ordered Hf0.5Ti0.5Ge (Pmn21) by PET-OMAD-S (machine-learned potential) => mean atomic volume 17 Å³/atom
Ni4Hg3Sn3 (P2/m), +0.75% biaxial strain in the (001) plane by PET-OMat-S (machine-learned potential) => mean atomic volume 18 Å³/atom
ordered Ga0.4Al0.6P0.4As0.6 (R3m) by GFN1-xTB (tight binding) => mean atomic volume 22 Å³/atom
ordered Al0.5In0.5Sb (R3m) by DFT (LDA) => mean atomic volume 31 Å³/atom
Sr3HfTiO7 (I4mm) by MACE-MPA-0 (machine-learned potential) => mean atomic volume 14 Å³/atom
Ga2NP (P3m1), at 1.5 GPa by PET-OMat-S (machine-learned potential) => mean atomic volume 16 Å³/atom
yavapaiite-type BaSnP2O8, +1.6% uniaxial strain along [001] by DFT-PBE => mean atomic volume 15 Å³/atom [measured: unstrained BaSnP2O8 (C2/m): volume = 14.13 Å³/atom (293 K, diffraction)]
Pb3Ti2O7 (I4/mmm) by DFT-r2SCAN => mean atomic volume 13 Å³/atom
InScAlN3 (Cm) by PET-OMAD-S (machine-learned potential) => mean atomic volume 13 Å³/atom
Sn3SiC4 (P-43m), -0.8% biaxial strain in the (001) plane by LAK => mean atomic volume 15 Å³/atom
MgIn2TiN4 (P-6m2) by PET-OMat-S (machine-learned potential) => mean atomic volume 14 Å³/atom
KInF4 (I-4m2) by PET-MAD-S 1.6 (machine-learned potential) => mean atomic volume 17 Å³/atom